First-principles data

r2SCAN meta-GGA predicts that GdVO4 (space group P4/nbm) (-3% uniaxial strain along [110]) (remark: without LO-TO splitting) has a highest zone-center phonon of 821 cm-1. Measurements on unstrained GdVO4 (I41/a) find a highest zone-centre phonon of 830 cm⁻¹ (Raman).

HISS+SOC predicts that W2BaSe6 (space group C2/m, monoclinic) (remark: without LO-TO splitting) has a highest zone-center phonon of 304 cm-1.

PET-OMat-S+D3(BJ) (machine-learned potential) gives GeAsSe (space group Pnna, orthorhombic) (remark: without LO-TO splitting) a highest zone-center phonon of 314 cm-1.

PET-OMat-S (machine-learned potential) predicts that ordered ZnS0.25Te0.75 (space group P3m1, trigonal) (remark: without LO-TO splitting) has a highest zone-center phonon of 284 cm-1.